First-principles data

Within PBE0, ordered Ge₀.₇₅Si₀.₂₅ (P3m1) ((0001) biaxial strain, ε = +1.2%) is found to have a calculated smallest direct gap of 1.105 eV. Within LDA, Zn₇S₆Se (R3m) is found to have a formation energy of -0.90 eV atom⁻¹. Experiment gives PbFCl (P4/nmm) at ambient pressure an optical gap of 4.59 eV (single crystal, transmission edge). Within PBE0@PBE, matlockite PbFCl (at p = 6 GPa) is found to have a calculated smallest direct gap of 5.287 eV. AlNbO₄ (P-4m2) was studied in WC (remark: doubtful), where its CBM effective mass equals 0.68 m₀. Within PET-OMAD-S+D3(BJ) (machine-learned potential), CuAu-I Al₀.₅Ga₀.₅As (+0.5% axial strain in the [100] direction) is found to have an E(ε) − E(0) of 0.174 meV per atom and a uniaxial stress (tension positive) of 0.498 GPa. FeCoNi₂ (R-3m) ((0001) biaxial strain, ε = -1%) was studied in PBEsol, where its net spin moment equals 1.36 μ_B/atom. ordered Al₀.₇₅In₀.₂₅P (P-43m) (-1% axial strain in the [001] direction) was studied in PBEsol, where its E(ε) − E(0) equals 0.521 meV per atom and its uniaxial stress (tension positive) equals -0.732 GPa. MgSnSiO₅ (Amm2) (uniaxial ε_[001] = +2.4%, ε_⊥ = 0) was studied in r2SCAN+SOC, where its CBM effective mass equals 0.36 m₀. Within PBE, LaGeSi (I-4m2) is found to have a formation energy of -0.67 eV atom⁻¹. Within rSCAN, CaIn₂Si₂ (P4mm) ((001) biaxial strain, ε = +1%) (remark: doubtful) is found to have a mean density of states in a window of roughly ±0.2 eV centred on E_F of 0.165 states/eV per atom. ordered CGe₂.₅Si₂.₅ (Pm) was studied in MACE-MPA-0 (machine-learned potential), where its formation energy equals 0.31 eV atom⁻¹. Within LDA, Cr4GaInC2 (P-6m2) is found to have a cell volume per atom of 11.2 A^3/atom. GaAsS2Se2 (Pm) was studied in r2SCAN+rVV10 (remark: doubtful: it includes the strain energy of another functional's geometry), where its formation energy equals -0.19 eV atom⁻¹. double perovskite Sr2AlTaO6 (Fm-3m) was studied in MACE-MPA-0 (machine-learned potential), where its cell volume per atom equals 12.1 A^3/atom. FeCoF₂Cl₂ (Cmmm) was studied in PBEsol, where its mean density of states in a window of roughly ±0.2 eV centred on E_F equals 1.319 states/eV per atom, its spin polarization near the Fermi level equals 21.40 % and its largest on-site spin moment equals 3.540 μ_B. In7P5As2 (R3m) (+1.5% biaxial strain in the (0001) plane, other dimensions held) was studied in PBE, where its E(ε) − E(0) equals 4.996 meV per atom and its average in-plane stress (tensile positive) equals 1.905 GPa. ordered In₀.₅Ga₀.₅P₀.₇₅Sb₀.₂₅ (Amm2) (ordered variant in Amm2) was studied in PBEsol, where its cell volume per atom equals 24.7 A^3/atom. Within LDA, LiBS₂ (P3m1) (-1% axial strain in the [0001] direction) is found to have an a-axis lattice constant of 3.292 Å, a lattice parameter c of 6.065 Å, a mass density of 2.389 g/cm3, an average distance from each atom to its closest neighbor of 1.944 Å, a shortest B–X distance (X in the first shell) of 1.753 Å and a maximum first-shell bond length around boron of 1.753 Å. Within PW91, rock-salt CaTe (Fm-3m) (at 0.5 GPa) is found to have a hole effective mass m_h* harmonically averaged over directions of 0.327 m₀. Within PBE, CoPt₃GeSi₃ (Pm) (at p = 8 GPa) is found to have a calculated E_g of 0.00 eV. Au₄Li (R-3m) was studied in PW91, where its calculated E_g equals 0.00 eV. Measurements on WO3 (P21/c) at ambient pressure find a density of 7.16 g/cm³ (specific gravity). Measurements on WO3 (P6/mmm) at ambient pressure find a = 7.298, c = 3.899 Å (diffraction). Within PBEsol, hexagonal WO₃ (P6/mmm) (at p = 15 GPa) is found to have an a-axis lattice constant of 7.184 Å, a lattice parameter c of 3.723 Å, a mass density of 6.941 g/cm3, an average distance from each atom to its closest neighbor of 1.863 Å, a shortest O–X distance (X in the first shell) of 1.862 Å and a maximum first-shell bond length around oxygen of 1.865 Å. Within PBEsol, Li₂CuI₃ (P-3m1) is found to have a CBM effective mass of 0.47 m₀. Within PET-OMAD-S (machine-learned potential), TiWO5 (Pmc21) (remark: without LO-TO splitting) is found to have a top zone-centre optical mode of 1034 1/cm. Within PET-OMAD-S (machine-learned potential), ordered Cd₀.₂₅Hg₀.₂₅Zn₀.₅Te (P3m1) is found to have a Voigt–Reuss–Hill shear modulus of 16.30 GPa, an E_Hill of 43.51 GPa, an elastic stiffness constant C11 of 64.06 GPa, an elastic stiffness constant C12 of 34.64 GPa, an elastic stiffness constant C13 of 28.91 GPa and an elastic stiffness constant C33 of 82.66 GPa. InBNP (R3m) was studied in PBE+D3 (remark: doubtful: the gap is so narrow that the bands may be crossed or inverted), where its calculated smallest direct gap equals 0.029 eV. Within PET-OMAD-S (machine-learned potential), In₄GaAlAs₆ (P3m1) ((0001) biaxial strain, ε = +0.8%) is found to have a cell volume per atom of 26.7 A^3/atom. ordered Cs₀.₅K₀.₅Br (P-3m1) ((0001) biaxial strain, ε = +0.75%) was studied in HSE06+D3(BJ), where its calculated smallest direct gap equals 5.548 eV. SnSeO4 (C2/c) was studied in PBEsol (remark: doubtful), where its CBM effective mass equals 0.71 m₀. Within PBEsol, MgHf₂O₅ (Cmcm) (at p = 7.5 GPa) is found to have a maximum first-shell bond length around oxygen of 2.207 Å and a (V − V_0)/V_0 of -4.226 %. Within PET-OMat-S (machine-learned potential), ZrTaGe₂ (R-3m) is found to have a Voigt–Reuss–Hill shear modulus of 42.66 GPa, an E_Hill of 115.2 GPa, an elastic stiffness constant C11 of 185.2 GPa, an elastic stiffness constant C12 of 80.20 GPa, an elastic stiffness constant C13 of 117.5 GPa and an elastic stiffness constant C33 of 150.7 GPa. Within rigid-ion Morse (force field), MgZnO2 (Cm) is found to have a cell volume per atom of 11.9 A^3/atom.